Calculated properties

ordered Hf₀.₅Ti₀.₅S₂ (P2₁2₁2) | PBE | volume per atom 21 A^3/atom
Mn3Ga (P63/mmc) | LDA | volume per atom 11 A^3/atom
3C-GaP | GFN1-xTB (tight binding) | volume per atom 23 A^3/atom; vs lab value: volume 20.24 Å³/atom (diffraction)
hexagonal FeTe (P63/mmc) | PET-OMat-S (machine-learned potential) | volume per atom 19 A^3/atom; vs lab value: volume 17.67 Å³/atom (diffraction)
Li2ScInO4 (I-4m2) | PBEsol | volume per atom 10 A^3/atom
Cu₃Ni (R3̄m) | PBEsol | volume per atom 11 A^3/atom
O₉Pb₃TiZr₂ (P3m1) | MACE-MPA-0+D3(BJ) (machine-learned potential) | volume per atom 14 A^3/atom
AuMo₂ (P3̄m1) | EAM (force field) | volume per atom 16 A^3/atom
InNaSeTe (C2/m) | PET-OMAD-S (machine-learned potential) | volume per atom 28 A^3/atom
ordered AlP₀.₂₅As₀.₇₅ (Pmm2) | PBEsol | volume per atom 23 A^3/atom
ordered Ge₀.₂₅Si₀.₇₅ (C2/m) | GFN1-xTB (tight binding) | volume per atom 23 A^3/atom
Al₂AsGa₂P₃ (Fmm2) | GFN1-xTB (tight binding) | volume per atom 22 A^3/atom
Janus SnSSe (P3m1) | MACE-MPA-0+D3(BJ) (machine-learned potential) | volume per atom 24 A^3/atom
Mg₃SSe₂ (Cmc2₁) | r2SCAN | volume per atom 25 A^3/atom
Ca₄I₄Si (P4̄3m) | PET-OMAD-S (machine-learned potential) | volume per atom 41 A^3/atom
AlB3As4 (P-43m) | PET-OMAD-S+D3(BJ) (machine-learned potential) | volume per atom 16 A^3/atom